{"compound": "Hg1 Se1 Te1 Zn1 (11-20) surface", "space_group": "R3m", "system": "6.5-Å-thick slab", "method": "HSEsol", "calculated E_g [eV]": 1.74}
{"compound": "brucite-type H2FeO2", "system": "sheet, 1-layer", "method": "LDA+U", "calculated E_g [eV]": 1.22}
{"compound": "alpha-quartz SiO2 (0001) surface", "space_group": "P3221", "system": "7.3-Å-thick slab", "method": "HSE06@PBE", "calculated E_g [eV]": 5.63, "observed": "bulk SiO2 (quartz, P3121): band gap 9.0 eV (approximate)"}
{"compound": "ordered Ga0.5Al0.5N (110) surface", "space_group": "P4/mmm", "system": "12.4-Å-thick slab", "method": "PBEsol", "calculated E_g [eV]": 0.88}
{"compound": "ordered AlP0.6As0.4 (11-20) surface", "space_group": "R3m", "system": "7.9-Å-thick slab", "method": "HSE03", "calculated E_g [eV]": 1.79}
{"compound": "Hf1 O6 Sr2 Zr1 (100) surface", "space_group": "I4/m", "system": "8.6-Å-thick slab", "method": "HSE06", "calculated E_g [eV]": 5.07}
{"compound": "Bi2 Ca12 O3 P1 Sb3", "space_group": "Fmm2", "method": "HSE06", "calculated E_g [eV]": 1.57}
{"compound": "2H-WSSe", "space_group": "P63mc", "system": "sheet, 2 layers", "method": "PBE", "calculated E_g [eV]": 0.93, "observed": "WSSe (P3m1): optical gap 1.9 eV (film, 1 layer, 0 K, photoluminescence)"}
{"compound": "F4 Na1 Y1 (11-20) surface", "space_group": "R-3m", "system": "7.7-Å-thick slab", "method": "HSEsol", "calculated E_g [eV]": 8.00}
{"compound": "S2 Zr1", "space_group": "P-3m1", "method": "HSE06@PBE", "calculated E_g [eV]": 1.59, "observed": "band gap 1.68 eV (1T octahedral layered)"}
{"compound": "Se7 Te1 Ti2 Zr2", "system": "sheet", "method": "PBEsol", "calculated E_g [eV]": 0.00}
{"compound": "Ni1 Ru1", "system": "(100) film, approx. thickness: 8 Å, orientation: {111} (parent cubic basis)", "method": "LDA", "calculated E_g [eV]": 0.00}
{"compound": "In3 Y1", "system": "(111) film, t ≈ 10 Å, outermost In atoms replaced with Tl", "method": "PBE", "calculated E_g [eV]": 0.00}
{"compound": "Mo4 Nb3 (110) surface", "space_group": "C2/m", "system": "4.4-Å-thick slab", "method": "PBEsol", "calculated E_g [eV]": 0.00}
{"compound": "Pt1 S2 Se2 Sn1", "space_group": "P2/m", "method": "HSE06@PBE", "calculated E_g [eV]": 1.29}
{"compound": "Rh", "space_group": "Cmcm", "method": "PBE", "calculated E_g [eV]": 0.00, "observed": "Rh (Fm-3m): band gap 0 eV (a metal, no gap)"}
{"compound": "ZB GaAs (110) surface", "system": "6.0-Å-thick slab", "method": "PW91", "calculated E_g [eV]": 0.26, "observed": "bulk GaAs (F-43m): band gap 1.43 eV (bulk)"}
{"compound": "N5 Nb3 P1 Ta3", "space_group": "C2", "method": "PBE", "calculated E_g [eV]": 0.00}
{"compound": "As1 Ga1 In2 Sb2 (010) surface", "space_group": "Cm", "system": "6.7-Å-thick slab", "method": "HSE06+D3(BJ)", "calculated E_g [eV]": 0.89}
{"compound": "B1 N1", "space_group": "P-6m2", "method": "PBE", "calculated E_g [eV]": 4.33, "observed": "optical gap 6.04 eV (deep-UV cryogenic micro-photoluminescence of the exciton)"}
{"compound": "α-Ga2O3 (0001) surface", "space_group": "R-3c", "system": "6.7-Å-thick slab", "method": "rSCAN", "calculated E_g [eV]": 3.84, "observed": "bulk Ga2O3 (α, corundum, R-3c): band gap 5.1 eV"}
{"compound": "ordered Sn0.5Ge0.5O2", "space_group": "P21212", "method": "HSE06@PBE", "calculated E_g [eV]": 2.64}
{"compound": "SrZrAg2Ga2", "space_group": "Imm2", "system": "(100) surface, 4.3 Å film", "method": "r2SCAN", "calculated E_g [eV]": 0.00}
{"compound": "Pb1 S3 Sn4 Te2 (11-20) surface", "space_group": "R3m", "system": "8.6-Å-thick slab", "method": "HSE06", "calculated E_g [eV]": 1.42}
{"compound": "C3 Ge2 Si3 Sn2 (11-20) surface", "space_group": "R3m", "system": "7.3-Å-thick slab", "method": "r2SCAN", "calculated E_g [eV]": 0.28}
{"compound": "ordered In0.5Ga0.5N", "space_group": "Pmc21", "method": "HSE06@PBE", "calculated E_g [eV]": 1.38, "observed": "In0.5Ga0.5N (alloy, wurtzite, P63mc): band gap 1.75 eV (film, 295 K, optical absorption)"}
{"compound": "Al5 As5 In1 P1", "space_group": "Cm", "method": "PBEsol+D3", "calculated E_g [eV]": 1.43}
{"compound": "Sb2 Sn1 Te4", "space_group": "R-3m", "system": "sheet, 2-layer", "method": "TPSS", "calculated E_g [eV]": 0.47}
{"compound": "R8 Si (10-10) surface", "system": "3.4 Å thick hydrogen-passivated film", "method": "PW91", "calculated E_g [eV]": 2.69, "observed": "bulk Si (diamond structure, Fd-3m): band gap 1.12 eV"}
{"compound": "ordered Hf0.75Ti0.25N", "space_group": "Pm-3m", "method": "PBEsol", "calculated E_g [eV]": 0.00}
{"compound": "MgCdS2", "space_group": "R3m", "method": "HSE06@PBE", "calculated E_g [eV]": 2.84}
{"compound": "As2 Pd2 Sr1 (100) surface", "space_group": "I4/mmm", "system": "6.5-Å-thick slab", "method": "PBEsol", "calculated E_g [eV]": 0.00, "observed": "bulk As2 Pd2 Sr1 (ThCr2Si2 type, collapsed tetragonal, I4/mmm): band gap 0 eV (a metal, no gap)"}